AM05 run on RaO2 (C2/m) finished: calculated VBM–CBM gap = 2.45 eV
HSE06 run on orthorhombic RhPdAg4 (Pmmm, #47) finished: calculated VBM–CBM gap = 0.00 eV
PBEsol run on orthorhombic Sb2SSe2 (Pnnm, #58) finished: calculated VBM–CBM gap = 0.00 eV; vs observed: Sb2SSe2 (alloy, Pnma): band gap = 1.25 eV (nanostructure, optical absorption)
N12-SX run on PbC2N2S2 (C2/c) finished: calculated VBM–CBM gap = 3.58 eV